formula, symmetry, system, functional, result, measured
orthorhombic SiSr2, -, -, DFT-PBE, ρ 3.36 g cm⁻³; decomposition energy (negative if stable) -17 meV atom⁻¹; cohesive energy per atom 2.97 eV atom⁻¹, -
F8GePb, No. 12, -, DFT-r2SCAN, ρ 5.19 g cm⁻³; decomposition energy (negative if stable) 6 meV atom⁻¹; cohesive energy per atom 3.66 eV atom⁻¹, -
half-Heusler AsIrTi, No. 216, -, DFT-r2SCAN, ρ 10.18 g cm⁻³; decomposition energy (negative if stable) -85 meV atom⁻¹; cohesive energy per atom 5.86 eV atom⁻¹, -
Li3S4Ta, No. 217, -, DFT-HSE06, net magnetic moment μ 0.0 μB per atom, -
Ca3Ni3O12Pt2, No. 12, -, DFT-r2SCAN, volume 13 A^3/atom, -
Li2S3Zr, No. 15, start: r²SCAN, GW (G₀W₀@r²SCAN), theoretical band gap E_g 2.4 eV, -
Ba2F6Mg, No. 164, -, "an optimally tuned hybrid (PBE-based, with a spin-orbit correction)", theoretical lowest direct band gap minus fundamental band gap from the optimally tuned hybrid 0.21 eV, -
GeLu2O8W, No. 82, -, DFT-HSE06, theoretical lowest direct bandgap 4.83 eV; theoretical E_gap with SO coupling 4.64 eV; ρ 8.82 g cm⁻³; decomposition energy (negative if stable) 11 meV atom⁻¹, -
Fe4MnSi3, No. 229, -, DFT-PBE, formation energy per atom -0.4 eV atom⁻¹, -
Hf2Cu5In, R-3m, -, DFT-r2SCAN, ρ 10.97 g cm⁻³; decomposition energy (negative if stable) 39 meV atom⁻¹; cohesive energy per atom 4.48 eV atom⁻¹; electronic density of states at the Fermi level N(E_F) 0.35 per eV per atom, -
K4CuSe3, I4/m, no spin, DFT-r2SCAN, ρ 3.43 g cm⁻³; cohesive energy per atom 2.89 eV atom⁻¹; electronic density of states at the Fermi level N(E_F) 0.203 per eV per atom, -
CdS2O7, P21/c, -, DD-r²SCANH with spin-orbit coupling, DD-r2SCANH minimum direct gap minus fundamental gap 0.02 eV, -
Ba2MoO6Sr, No. 146, -, DFT-r2SCAN, theoretical band gap E_g 3.0 eV, -
MgRb2Si4, No. 216, -, DFT-r2SCAN, net magnetic moment μ 0.0 μB per atom, -
FeHPt3, No. 221, -, DFT-r2SCAN, volume 12 A^3/atom, -
Ge2K3Mn2O8, No. 5, -, DFT-PBE, net magnetic moment μ 0.6 μB per atom, -
karrooite (MgO5Ti2), -, -, DFT-PBE, net magnetic moment μ 0.0 μB per atom, -
AlF6Fe, No. 74, -, r²SCAN+U, maximum local moment m_max 4.11 Bohr magnetons; saturation magnetic polarisation J_s 0.00 T; energy advantage of parallel spin alignment over the best alternative arrangement -38.7 meV per magnetic atom, -
A15 Nb3Os, Pm-3n, -, DFT-PBE, B_0 226 GPa, -
Li2CrO4, I-42d, -, DFT-r2SCAN, formation energy per atom -2.1 eV atom⁻¹, "Li2CrO4 (R-3): formation enthalpy -1389 kJ/mol (298.15 K, National Bureau of Standards evaluation of thermochemical measurements)"
OsTa4W4, No. 12, -, DFT-PBE, net magnetic moment μ 0.0 μB per atom, -
N2RbV, No. 122, -, DFT-r2SCAN, formation energy per atom -0.9 eV atom⁻¹, -
N3NaOP2, No. 1, -, DFT-HSE06, theoretical lowest direct bandgap 6.43 eV; ρ 2.88 g cm⁻³; decomposition energy (negative if stable) 49 meV atom⁻¹, -
LuO6SbSn, No. 149, -, DFT-r2SCAN, theoretical lowest direct bandgap 3.67 eV, -